[GGA-PBEsol] U3O8 in No. 65, input structure: Cmmm, No. 65: a-axis length = 6.934 Å, unit-cell parameter b = 11.48 Å, unit cell dimension c = 4.125 Å, density = 8.516 g/cc, avg. NN distance rNN = 2.088 Å, minimum distance from U to any other atom = 2.062 Å; vs measured: U3O8 (orthorhombic, Amm2): density 8.39 g/cm³ (theoretical (fully dense))
[GGA-PBEsol] ZnFeMnMo in No. 216: a-axis length = 5.797 Å, density = 9.279 g/cc, avg. NN distance rNN = 2.510 Å
[HSE06+D3] Kr in Fm-3m, at 4 GPa: a-axis length = 5.117 Å, density = 4.155 g/cc, avg. NN distance rNN = 3.618 Å, minimum first-shell coordination distance d_min of Kr = 3.618 Å, longest center-to-vertex distance in the Kr coordination polyhedron = 3.618 Å, relative volume change = -38.65 %; vs measured: Kr (fcc, Fm-3m) at ambient pressure: a = 5.69 Å, density 2.826 g/cm³ (solid)
[r2SCAN+D3(BJ)] TiSe2 in P63mc, +0.8% biaxial strain in the (0001) plane: a-axis length = 3.564 Å, unit cell dimension c = 12.24 Å, density = 5.076 g/cc, avg. NN distance rNN = 2.552 Å, minimum first-shell coordination distance d_min of Ti = 2.551 Å, longest center-to-vertex distance in the Ti coordination polyhedron = 2.556 Å; vs measured: unstrained TiSe2 (hexagonal, P-3m1): density 5.26 g/cm³
[r2SCAN meta-GGA] IrBa2O4 in No. 139, (001) plane strained biaxially by -1%: a-axis length = 3.969 Å, unit cell dimension c = 13.44 Å, density = 8.325 g/cc, avg. NN distance rNN = 2.212 Å, minimum first-shell coordination distance d_min of Ba = 2.699 Å, longest center-to-vertex distance in the Ba coordination polyhedron = 2.809 Å; vs measured: unstrained IrBa2O4 (K2NiF4-type layered perovskite, tetragonal, I4/mmm): a = 4.03, c = 13.333 Å
[r2SCAN meta-GGA] CdHgSeTe in No. 156, +1.2% [1-100] uniaxial strain: a-axis length = 4.537 Å, unit cell dimension c = 14.71 Å, density = 6.643 g/cc, avg. NN distance rNN = 2.738 Å, minimum first-shell coordination distance d_min of Cd = 2.710 Å, longest center-to-vertex distance in the Cd coordination polyhedron = 2.858 Å
[r2SCAN meta-GGA] Pb2SSe in No. 123: a-axis length = 4.299 Å, unit cell dimension c = 6.081 Å, density = 7.762 g/cc, avg. NN distance rNN = 3.040 Å
[r2SCAN+D3(BJ)] SO3 in No. 114, at 1 gigapascals: a-axis length = 9.080 Å, unit cell dimension c = 4.796 Å, density = 2.689 g/cc, avg. NN distance rNN = 1.454 Å, minimum first-shell coordination distance d_min of O = 1.397 Å, longest center-to-vertex distance in the O coordination polyhedron = 1.639 Å; vs measured: SO3 (γ, Pna21) at ambient pressure: density 2.29 g/cm³
[HSE06 hybrid DFT] Al4Ga3As6Sb in No. 44: a-axis length = 4.066 Å, unit-cell parameter b = 4.067 Å, unit cell dimension c = 40.17 Å, density = 4.442 g/cc, avg. NN distance rNN = 2.478 Å
[r2SCAN meta-GGA] AlTiB4 in No. 191, (11-20) plane strained biaxially by -1.5%: a-axis length = 2.970 Å, unit cell dimension c = 12.87 Å, density = 3.955 g/cc, avg. NN distance rNN = 1.913 Å, minimum first-shell coordination distance d_min of B = 1.710 Å, longest center-to-vertex distance in the B coordination polyhedron = 1.729 Å
[GGA-PBEsol] Sn3Gd in No. 123: a-axis length = 4.649 Å, unit cell dimension c = 4.643 Å, density = 8.496 g/cc, avg. NN distance rNN = 3.285 Å, minimum first-shell coordination distance d_min of Gd = 3.285 Å, longest center-to-vertex distance in the Gd coordination polyhedron = 3.287 Å
[r2SCAN meta-GGA] TiW2Mo4Al in R-3m, R-3m order with 100% unlike pairs: a-axis length = 4.453 Å, unit cell dimension c = 21.76 Å, density = 11.01 g/cc, avg. NN distance rNN = 2.705 Å
[r2SCAN meta-GGA] Pt3CoNb4Ge4 in No. 6: a-axis length = 6.483 Å, unit-cell parameter b = 3.850 Å, unit cell dimension c = 7.443 Å, density = 11.68 g/cc, avg. NN distance rNN = 2.504 Å, angle β between the conventional lattice vectors a and c = 90.35 °
[GGA-PBEsol] Sn5C3Ge2 in No. 156: a-axis length = 3.803 Å, unit cell dimension c = 16.29 Å, density = 6.306 g/cc, avg. NN distance rNN = 2.282 Å, minimum first-shell coordination distance d_min of Sn = 2.191 Å, longest center-to-vertex distance in the Sn coordination polyhedron = 2.287 Å
[r2SCAN meta-GGA] Ga4ZnMnO8 in No. 216, (111) plane strained biaxially by +1%: a-axis length = 8.440 Å, density = 5.827 g/cc, avg. NN distance rNN = 2.000 Å, minimum first-shell coordination distance d_min of Zn = 1.988 Å, longest center-to-vertex distance in the Zn coordination polyhedron = 2.006 Å, lattice strain Δd/d0 of the (111) planes = -0.748 %
[r2SCAN meta-GGA] Co2Zr2HfSc2 in No. 1, +2% [100] uniaxial strain: a-axis length = 5.897 Å, unit-cell parameter b = 6.579 Å, unit cell dimension c = 7.868 Å, density = 6.906 g/cc, avg. NN distance rNN = 2.582 Å, minimum first-shell coordination distance d_min of Zr = 2.520 Å